First-principles data

## H2Cd2O2BrCl (space group P3m1), 2 + 2 superlattice
PBEsol results
calculated energy band gap: 1.56 eV

## CrSe2, sheet
LDA results
calculated energy band gap: 0.00 eV

## AlGaPAs (space group #160)
GLLB-SC results
calculated energy band gap: 1.93 eV

## Sn₂GeSiO₈ (space group #82)
GW (G0W0 from PBE) results
calculated energy band gap: 3.04 eV

## KSnSb (space group #186)
PBEsol results
calculated energy band gap: 0.28 eV
observed: optical gap 0.54 eV (from a Tauc plot for an indirect gap, at an unstated temperature, by diffuse reflectance)

## Y₂Nb₂N₄SeS (space group #156), 2 + 2 superlattice
r²SCAN results
calculated energy band gap: 0.00 eV

## boron phosphide (BP), 2D sheet, two layers, turned 180°, B over a hollow
GFN1-xTB (tight binding) results
calculated energy band gap: 0.00 eV

## SnGePAs (space group #8)
r²SCAN+SOC results
calculated energy band gap: 0.00 eV

## TaNb₃As₂P₂ (space group #25)
PBEsol results
calculated energy band gap: 0.00 eV

## gallium(II) sulfide (GaS), 2D sheet, two layers, parallel, S over S
HSE06@PBE results
calculated energy band gap: 3.02 eV

## MoSSe, 2D sheet, two layers, parallel, Se over Mo
HSE06 results
calculated energy band gap: 1.31 eV

## WSeTe, sheet, two layers, turned 180°, Te over a hollow
BLYP results
calculated energy band gap: 0.80 eV

## Ba2ZrTiO6 (space group P4/mmm), 2 + 2 superlattice
PBEsol results
calculated energy band gap: 1.81 eV
observed: Ba2ZrTiO6 (alloy, Pm-3m): band gap 3.3 eV (diffuse reflectance)

## VTiC₂ (space group #166)
PBEsol results
calculated energy band gap: 0.00 eV

## TiSeS (space group P-3m1), 2 + 2 superlattice
rev-vdW-DF2 results
calculated energy band gap: 0.00 eV

## hexagonal close-packed cadmium metal
LDA results
calculated energy band gap: 0.00 eV
observed: band gap 0 eV (a metal, no gap)

## HfZrTi₂Ge₄ (space group #10), 2 + 2 superlattice
WC results
calculated energy band gap: 0.00 eV

## ZrAsBr, 2D sheet, two layers, parallel, As over As
HSE06@PBE results
calculated energy band gap: 1.59 eV

## In2GaAlAs2P2 (space group Pmm2), 2 + 2 superlattice
PBE+D3(BJ) results
calculated energy band gap: 0.56 eV

## Cd₃ZnS₂Se₂ (space group #6)
WC results
calculated energy band gap: 0.88 eV

## BaSrZn2N2F2 (space group P4mm), 1 + 1 superlattice
revPBE+D3(BJ)+U results
calculated energy band gap: 1.68 eV

## tantalum monocarbide (TaC) (space group #186)
PBEsol results
calculated energy band gap: 0.00 eV

## hexagonal InGaO₃
WC results
calculated energy band gap: 1.47 eV
observed: InGaO3 (β-Ga2O3 type, C2/m): band gap 3.3 eV (approximate)

## GeC₃ (space group #115)
PBE results
calculated energy band gap: 1.40 eV